Computed values

Within PET-OMat-S (machine-learned potential), Na₂PdC₂ in P-3m1, no. 164 (-2% biaxial strain in the (0001) plane) is found to have a mean atomic volume of 17.8 Å^3/atom. ordered CoGe₀.₂₅Si₀.₇₅ in R3, no. 146 was studied in DFT-PBE, where its mean atomic volume equals 11.3 Å^3/atom. Within DFT-r2SCAN, AuAlTe₂ in R-3m, no. 166 is found to have a mean atomic volume of 24.2 Å^3/atom. In experiments on Ge (Fd-3m), the volume is 22.63 Å³/atom (298 K, diffraction). diamond-cubic germanium was studied in GFN1-xTB (tight binding), where its mean atomic volume equals 24.4 Å^3/atom. Within DFT (LDA), HfSSe in P-3m1, no. 164 (at 4 GPa) is found to have a mean atomic volume of 20.3 Å^3/atom. Within PET-OMAD-S (machine-learned potential), Cu₄AlGa₃O₈ in P-3m1, no. 164 is found to have a mean atomic volume of 10.7 Å^3/atom. Within PET-OMat-S (machine-learned potential), TaNbO₅ in P2₁/m, no. 11 (-2.4% uniaxial strain along [010]) is found to have a mean atomic volume of 14.0 Å^3/atom. Within DFT-PBE, Ca₂PbHf₃O₉ in P4/mmm, no. 123 (at 4 GPa) is found to have a mean atomic volume of 13.6 Å^3/atom. Within DFT-PBE, Pd5InAs in P4/mmm is found to have a mean atomic volume of 16.6 Å^3/atom. Experiment gives ScF3 (Pm-3m) a volume of 16.15 Å³/atom (300 K, diffraction). Within SCAN, ReO3-type scandium(III) fluoride is found to have a mean atomic volume of 16.3 Å^3/atom. TiSnS4 in P-3m1 (+0.8% biaxial strain in the (0001) plane) was studied in PET-MAD-S 1.6+D3(BJ) (machine-learned potential), where its mean atomic volume equals 21.3 Å^3/atom. Within DFT-PBE, ZrNbRu₂Si₂ in Pm, no. 6 (+1% uniaxial strain along [100]) is found to have a mean atomic volume of 15.5 Å^3/atom. When unstrained CuGaSe2 (I-42d) is measured, the volume is 21.76 Å³/atom (293 K, diffraction). chalcopyrite CGSe (+3% biaxial strain in the (001) plane) was studied in PET-OMAD-S+D3(BJ) (machine-learned potential), where its mean atomic volume equals 21.1 Å^3/atom. Within DFT (LDA), MnFeNi₆ in P4/mmm, no. 123 (-0.8% biaxial strain in the (001) plane) is found to have a mean atomic volume of 10.2 Å^3/atom. Within DFT-r2SCAN, ScInN2 in R-3m (at 6 GPa) is found to have a mean atomic volume of 11.7 Å^3/atom. GaAl7As4Sb4 in Cm (-1.5% biaxial strain in the (100) plane) was studied in DFT-PBEsol, where its mean atomic volume equals 25.3 Å^3/atom. Within DFT-PBEsol, ZrRu₂Nb₂N₅ in Imm2, no. 44 is found to have a mean atomic volume of 10.3 Å^3/atom. Within DFT (LDA), ordered NiP₀.₅As₀.₅ in P-6m2, no. 187 (+1% biaxial strain in the (0001) plane) is found to have a mean atomic volume of 12.8 Å^3/atom. BaAuInAs₂ in P3m1, no. 156 (+1.5% uniaxial strain along [0001]) was studied in optB88-vdW, where its mean atomic volume equals 29.3 Å^3/atom. In experiments on unstrained ZnWO4 (P2/c), the volume is 11.03 Å³/atom (diffraction). Within SevenNet-l3i5+D3(BJ) (machine-learned potential), ZnWO4 in P2/c (-1% uniaxial strain along [010]) is found to have a mean atomic volume of 11.3 Å^3/atom. As measured, MgS (Fm-3m) has a volume of 17.61 Å³/atom (diffraction). Within DFT-PBE, B4 magnesium monosulfide is found to have a mean atomic volume of 23.1 Å^3/atom. Within DFT-PBEsol, Nb₃Pt₂Al₇ in Fmmm, no. 69 is found to have a mean atomic volume of 15.6 Å^3/atom. LiAuO in Fddd, no. 70 (-0.75% uniaxial strain along [100]) was studied in DFT-PBE, where its mean atomic volume equals 13.3 Å^3/atom. Within DFT (LDA), Al₃GaSb₂As₂ in Cmm2, no. 35 (+1.2% biaxial strain in the (001) plane) is found to have a mean atomic volume of 25.5 Å^3/atom. Experimentally, Ca2N (R-3m) has a volume of 24.02 Å³/atom (298 K, diffraction). Within PBE+D3(BJ), calcium subnitride in R-3m, no. 166 is found to have a mean atomic volume of 23.0 Å^3/atom. Within CHGNet 0.3.0 (machine-learned potential), InSbNi₂O₆ in R3, no. 146 is found to have a mean atomic volume of 11.5 Å^3/atom. Ta₃Nb₂VN₆ in P3, no. 143 (+2.4% biaxial strain in the (0001) plane) was studied in DFT-r2SCAN, where its mean atomic volume equals 11.5 Å^3/atom. Within MACE-MPA-0 (machine-learned potential), V₃Cu₃Sn₂ in P-6m2, no. 187 is found to have a mean atomic volume of 15.2 Å^3/atom. Ti2HgO2 in P4mm was studied in DFT-PBE, where its mean atomic volume equals 18.0 Å^3/atom. ZnSnO₂ in I4mm, no. 107 was studied in DFT (LDA), where its mean atomic volume equals 15.2 Å^3/atom. ordered Ta₀.₅Nb₀.₅Co₃ in P4/mmm, no. 123 (-2.4% biaxial strain in the (100) plane) was studied in DFT (LDA), where its mean atomic volume equals 11.0 Å^3/atom. Within rigid-ion Morse (force field), TiSi₂O₆ in C2, no. 5 (-0.8% uniaxial strain along [010]) is found to have a mean atomic volume of 14.3 Å^3/atom.